Calculated properties

FeNiGe2 [P6/mmm], (2+2) SL by PET-OMat-S (machine-learned potential) => formation energy from the elements -0.19 eV/atom
L10 CoPt [P4/mmm] by PET-OMat-S (machine-learned potential) => formation energy from the elements -0.09 eV/atom
TaTiSi4 [F222], (1+1) SL by HSE06 => calculated energy gap 0.00 eV
LiYCu2P2 [P-3m1] by PBEsol => density of states N(E) averaged over approximately EF ± 0.4 eV 0.097 states/eV per atom
MnCoGe [P6_3/mmc] by r2SCAN => density of states N(E) averaged over approximately EF ± 0.4 eV 0.455 states/eV per atom, spin polarization around the Fermi energy -9.09 %, maximum site-projected spin moment 3.596 μB [experimental value: ordered moment 2.4 μB (hexagonal Ni2In-type, for Mn, NMR)]
VCoIrSi3 [R3m], 2 + 2 superlattice by PBEsol => average volume per atom 14.1 Å3/atom
Ba2AlGaSn2H2 [P3m1], (2+2) SL by HSE03 => calculated energy gap 0.87 eV
ScTi3P2 [I4mm] by PBEsol => average volume per atom 15.1 Å3/atom
CrSCl, nanosheet, bilayer, 180° twist, Cl on top of Cr by LAK (remark: doubtful) => ionization potential 7.21 eV
MgZnC3 [P2/m], (1+1) SL by revTPSS (remark: doubtful: it includes the strain energy of another functional's geometry) => formation energy from the elements 0.34 eV/atom
Zn2TeSe [I-42d] by HSE06 => average volume per atom 25.9 Å3/atom
TaPdPtNi [P4/nmm], (1+1) SL by SevenNet-0 (machine-learned potential) => average volume per atom 14.8 Å3/atom
BaAuP [I-4m2] by PBEsol => density of states N(E) averaged over approximately EF ± 0.4 eV 0.274 states/eV per atom
Mo2SiP [P21/c], 2 + 2 superlattice by r2SCAN => calculated energy gap 0.00 eV
MoPd3 [I4/mmm] by r2SCAN-L => density of states N(E) averaged over approximately EF ± 0.4 eV 0.784 states/eV per atom
CaCe3Se4 [Cmmm] by HSE06 => density of states N(E) averaged over approximately EF ± 0.4 eV 0.357 states/eV per atom, spin polarization around the Fermi energy 2.33 %, maximum site-projected spin moment 1.002 μB
MnFe3Co3Pt [Pmm2], (1+1) SL by MACE-MPA-0 (machine-learned potential) => VRH shear modulus G 56.62 GPa, isotropic Young's modulus in the Voigt–Reuss–Hill (VRH) scheme 153.2 GPa, frequency of the highest optical mode at Γ in the computed cell 264.6 1/cm, isotropic Poisson ratio (VRH) 0.353, longitudinal acoustic velocity (polycrystalline average) 4.988 km/s, aggregate shear-wave velocity VS 2.375 km/s
TaNb3Ni4 [I4mm] by HISS => average volume per atom 14.1 Å3/atom
BaSrAu3Al4As [Pmm2], (1+1) SL by r2SCAN => calculated energy gap 0.00 eV
AgAuIn2 [Pmc2_1], (1+1) SL by MS0 (remark: doubtful: it includes the strain energy of another functional's geometry) => formation energy from the elements -0.17 eV/atom
AgPO2 [Pm] by HSE06+D3 => average volume per atom 15.6 Å3/atom
Nb2SnSiAs2 [P2_1/m], (2+2) SL by PET-OMat-S (machine-learned potential) => average volume per atom 18.2 Å3/atom
TiPt2Se3S3 [R-3], (2+2) SL by MS-B86bl (remark: doubtful: it includes the strain energy of another functional's geometry) => formation energy from the elements -0.54 eV/atom
Ca2Co3Pb [R-3m] by BEEF-vdW => magnetization M 0.55 μ_B/atom